crystal  space group  case  theory  remark  result  measured
Mg2AsI  R3m  -  LDA  doubtful  lowest optical phonon at the zone centre (negative if imaginary) 43.65 cm⁻¹  -
BaYAs  I4/mmm  -  PBE  -  volume 29.2 Å³ per atom  -
HgPbTe2  P4/mmm  -  PBEsol  -  elastic Debye temperature 151.6 K  -
CdZnTe2  P3m1  -  r2SCAN  -  mean electron effective mass 0.11 electron masses  -
MnFeCo6  P4/mmm  -  WC  -  density of states within about 0.2 eV of the Fermi level 1.550 states/eV per atom; spin polarisation near the Fermi level -13.19 %; largest spin moment on one atom 2.514 μB  -
PdNi3Si4  Pm  lattice parameters set to PdNi3Ge4 values  r2SCAN  -  theoretical band gap 0.00 eV  -
MnSnSe3  R3  -  HSE06  -  net magnetic moment 0.76 μB per atom  -
B2 LaZn  -  -3% equibiaxial strain in (111)  LDA  -  theoretical band gap 0.00 eV  unstrained LaZn (B2, Pm-3m): band gap 0 eV (a metal, no gap)
CuFCl  F-43m  -  HSE06  -  net magnetic moment 0.33 μB per atom  -
SiGe5N8  Pm  -  HSE06@PBE  -  theoretical band gap 4.03 eV  -
InGaSSe  R3m  -1.5% uniaxial strain along [11-20]  PBE+D3(BJ)  -  lowest optical phonon at the zone centre (negative if imaginary) 47.42 cm⁻¹  -
MgSnO2  P4mm  pressurized to 2 GPa  PBE+D3(BJ)  -  hole mass (harmonic mean over directions) 0.844 m_e  -
Cs2AgCrCl6  P-3m1  ε_[11-20] = -1%, uniaxial  PET-OMat-S (machine-learned potential)  -  volume 31.1 Å³ per atom  -
ZnSnPAs  Pmm2  ε_[010] = +1%, uniaxial  revPBE+D3(BJ)  -  theoretical band gap 0.16 eV  -
SiGe5  I-4m2  pressurized to 1.5 GPa  GW (G₀W₀@PBE)  -  theoretical smallest direct gap 0.870 eV  -
LuNbC2  R-3m  -  MACE-MPA-0 (machine-learned potential)  -  bulk modulus 220 GPa  -
PtZrSnSe6  -  2D sheet  HSEsol  -  theoretical smallest direct gap 1.784 eV  -
MgO  Fm-3m  -  rVV10  -  hole mass (harmonic mean over directions) 0.855 m_e  -
Ti2HfMoSi4  Pmm2  -  LDA  doubtful: it relaxed to a cell whose proportions differ from the given one's by over 8%  volume 14.6 Å³ per atom  -
Pb2SSe  R-3m  pressurized to 2 GPa  GW (G₀W₀@PBE)  -  theoretical band gap 0.68 eV  PbS0.5Se0.5 (alloy, Fm-3m) at ambient pressure: band gap 0.33 eV (300 K)
NiAl6  R-3m  -2.4% equibiaxial strain in (0001)  EAM (force field)  -  energy relative to the unstrained cell 8.883 meV/atom; mean in-plane stress, positive in tension -4.292 GPa  -
HfMoN2  P-6m2  -  PBE  -  volume 11.1 Å³ per atom  -
Ga2Ni2Sn  P4/mbm  -  PBE  -  density 8.148 g/cm³; mean distance to the nearest neighbour 2.614 Å; lattice constant a 7.257 Å; lattice constant c 2.907 Å; mean distance from the Ga site to its 6 nearest neighbours 2.574 Å  -
WMoTe4  -  sheet  PBEsol  -  mean in-plane Young's modulus of the sheet 92.35 N/m  -